## ordered Hf0.5Zr0.5O2 in No. 59, at 8 GPa
HSE06@PBE results
calculated band gap: 6.21 eV

## InSb3Se4Te2, atomically thin sheet, on the lattice of BiSb3Se4Te2
DFT-PBE results
calculated band gap: 0.52 eV

## Mo3Nb3Al2C4 in P-3m1, -1.5% uniaxial strain along [11-20]
LAK results
calculated band gap: 0.00 eV

## Ba2ZnBiSb in No. 46, +2.4% biaxial strain in the (100) plane
PBE0@PBE results
calculated band gap: 1.34 eV

## antifluorite Mg2Ge in Fm-3m
DFT-HSE06 results
calculated band gap: 0.54 eV
lab value: band gap 0.55 eV (polycrystal, thermal gap, extrapolated to 0 K)

## Sc5SbSe4Te5 in No. 8
revPBE results
calculated band gap: 0.32 eV

## ordered Ga0.25Al0.75N in No. 215
HSE06@PBE results
calculated band gap: 4.63 eV
lab value: Ga0.25Al0.75N (alloy, wurtzite, P63mc): band gap 5.25 eV (film, 300 K, deep-UV photoluminescence)

## delafossite AgInO2 in No. 166, -1.2% biaxial strain in the (10-10) plane
HSE06+D4 results
calculated band gap: 1.68 eV
lab value: unstrained AgInO2 (α, delafossite, R-3m): band gap 1.92 eV

## CaZnO2 in No. 115, -1.5% biaxial strain in the (001) plane
PBE0@PBE results
calculated band gap: 3.88 eV

## rhodochrosite (MnCO3) in No. 167
PBE0 results
remark: not the ground state
calculated band gap: 5.64 eV

## BiSbS3, atomically thin sheet, -1.6% biaxial strain in its plane
DFT-PBE results
calculated band gap: 0.99 eV

## Li7Mn4RhO12 in No. 5
DFT-HSE06 results
calculated band gap: 2.08 eV